1. rock-salt LaTe [Fm-3m]: DFT (LDA) mean atomic volume 31.9 Å3/atom [experimental value: volume = 33.32 Å³/atom (diffraction)]
2. Ti3NbCo8 [R3m]: DFT-PBEsol mean atomic volume 11.9 Å3/atom
3. orthorhombic HfSnO4 [Pmma]: DFT-r2SCAN mean atomic volume 20.3 Å3/atom
4. rhombohedral ordered CdS0.5Se0.5 [R-3m], at a pressure of 2 GPa: PET-OMat-S (machine-learned potential) mean atomic volume 21.6 Å3/atom
5. CuPt-ordered InAlP2 [R3m], at 0.5 GPa: DFT-PBEsol mean atomic volume 22.7 Å3/atom
6. rhombohedral CaRu2ZrO6 [R32], at a pressure of 5 GPa: MACE-MPA-0 (machine-learned potential) mean atomic volume 11.0 Å3/atom
7. C15 LuFe2, AFM, alternating (001) planes: DFT-PBEsol mean atomic volume 14.2 Å3/atom
8. rhombohedral Pb4SnS4Se [R3m]: SevenNet-l3i5 (machine-learned potential) mean atomic volume 27.2 Å3/atom
9. tetragonal Ba2Zr2N3F3 [P-4m2]: DFT-PBEsol mean atomic volume 15.6 Å3/atom
10. 1T-SnSe2 [P-3m1], +3% biaxial strain in the (0001) plane: PBE+D3(BJ) mean atomic volume 26.0 Å3/atom [experimental value: unstrained SnSe2 (P-3m1): volume = 25.74 Å³/atom (diffraction)]
11. cubic SrMn3Ir4O12 [Im-3]: PBE+U mean atomic volume 11.3 Å3/atom
12. monoclinic ordered Sn0.5Si0.125Ge0.375 [Cm], -1.5% biaxial strain parallel to (001): PET-OMAD-S (machine-learned potential) mean atomic volume 27.6 Å3/atom
13. tetragonal KAgO [I4/mmm]: PET-MAD-S 1.6 (machine-learned potential) mean atomic volume 22.0 Å3/atom [experimental value: volume = 22.40 Å³/atom (diffraction)]
14. rhombohedral InGaSbAs [R3m]: WC mean atomic volume 29.2 Å3/atom
15. tetragonal PbHgSeTe [P4/mmm]: PET-OMAD-S (machine-learned potential) mean atomic volume 28.3 Å3/atom
16. orthorhombic Rb2Au2Ti2PN3 [Fmm2]: PET-OMAD-S (machine-learned potential) mean atomic volume 23.4 Å3/atom
17. hexagonal Ba2CuS3 [P-6]: CHGNet 0.3.0 (machine-learned potential) mean atomic volume 35.2 Å3/atom
18. monoclinic TiWAl6 [C2/m]: PET-OMat-S (machine-learned potential) mean atomic volume 15.4 Å3/atom
19. monoclinic FeOCl [P2/c]: rVV10 mean atomic volume 16.2 Å3/atom [experimental value: FeOCl (Pmmn): volume = 16.47 Å³/atom (diffraction)]
20. Mn2Fe3Pt4Ni3 [Amm2], -3% uniaxial strain along [001]: MACE-MPA-0 (machine-learned potential) mean atomic volume 13.2 Å3/atom
21. In2Ga2AlN5 [I-4m2]: PET-OMAD-S (machine-learned potential) mean atomic volume 12.7 Å3/atom
22. orthorhombic In3AlP2N2 [Imm2]: DFT-PBE mean atomic volume 19.6 Å3/atom
23. zinc-blende CdTe [F-43m]: PBE+D3(BJ) mean atomic volume 35.1 Å3/atom [experimental value: volume = 34.01 Å³/atom (diffraction)]
24. NbMoCo2 [Cmmm]: PET-OMat-S (machine-learned potential) mean atomic volume 13.5 Å3/atom